Li2AgIn [F-43m, #216]
functional: PBEsol
elastic stiffness constant C44: 41.26 GPa
νH: 0.317

NaSbF6 [Fm-3m]
functional: PET-OMAD-S (machine-learned potential)
atomic volume: 18.8 Å3/atom
experimental value: volume = 17.13 Å³/atom (diffraction)